{"compound": "Zn2SSe", "space_group": "R3m", "method": "DFT (PBE)", "energy relative to the P3m1 structure [meV/atom]": -1.22}
{"compound": "CuAl₃", "space_group": "C2/m, No. 12", "system": "+2.4% [100] uniaxial strain", "method": "RPBE", "calculated band gap [eV]": 0.00}
{"compound": "Na3LiNb4O12", "space_group": "C2", "system": "+0.75% biaxial strain in the (001) plane", "method": "DFT (r2SCAN)", "lattice constant a [Å]": 5.596, "lattice constant b [Å]": 9.087, "lattice constant c [Å]": 10.74, "density [g/cm³]": 3.888, "mean distance to the nearest neighbour [Å]": 1.976, "shortest distance from O to its first shell of neighbours [Å]": 1.874}
{"compound": "Sc₂InAl₃N₆", "space_group": "Cm, No. 8", "method": "DFT (r2SCAN)", "shortest distance from N to its first shell of neighbours [Å]": 2.023, "longest distance from N to its first shell of neighbours [Å]": 2.496}
{"compound": "CdZnW₂O₈", "space_group": "P2, No. 3", "system": "biaxial ε∥ = +0.8%, (100) plane", "method": "PBEsol+U", "volume [Å³ per atom]": 11.7}
{"compound": "Cs₂Tl₂BrCl₅", "space_group": "I4mm, No. 107", "method": "DFT (PBE)", "calculated band gap [eV]": 0.69}
{"compound": "α-bismuth triborate", "space_group": "C2, No. 5", "method": "DFT (PBEsol)", "lattice constant a [Å]": 7.018, "lattice constant c [Å]": 6.565, "density [g/cm³]": 4.834, "mean distance to the nearest neighbour [Å]": 1.452, "β of the conventional cell [°]": 105.2, "shortest distance from Bi to its first shell of neighbours [Å]": 2.132, "measured": "a = 7.12, b = 4.995, c = 6.508 Å (four-circle X-ray diffraction, on the paper's own axes), density = 4.9 g/cm³"}
{"compound": "alpha-quartz silica", "system": "biaxial ε∥ = -1.5%, (0001) plane", "method": "PBEsol+D3(BJ)", "calculated smallest direct gap [eV]": 6.037, "measured": "unstrained SiO2 (P42/mnm): optical gap = 8.75 eV (single crystal, 290 K, optical absorption threshold)"}
{"compound": "IrNi3Si8", "space_group": "Cmmm", "method": "DFT (PBE)", "volume [Å³ per atom]": 14.0}
{"compound": "lithium hexafluorohafnate", "space_group": "P3̄1m, No. 162", "method": "DFT (PBEsol)", "lowest optical phonon at the zone centre (negative if imaginary) [cm⁻¹]": 157.4, "mean electronic relative permittivity": 2.319, "long-wavelength refractive index (mean over directions)": 1.523, "birefringence (extraordinary less ordinary index)": 0.009}
{"compound": "AlCu", "space_group": "P6̄m2, No. 187", "system": "+2% [11̄00] uniaxial strain", "method": "DFT-LDA", "volume [Å³ per atom]": 12.9, "measured": "unstrained AlCu (C2/m): volume = 14.03 Å³/atom (diffraction)"}
{"compound": "SnGeSeTe", "space_group": "Pm, No. 6", "system": "shear strain of +3.6% between the [100] and [010] directions", "method": "r²SCAN+rVV10", "remark": "doubtful: two programs disagree under rev-vdW-DF2", "mean electron mass [electron masses]": 0.26}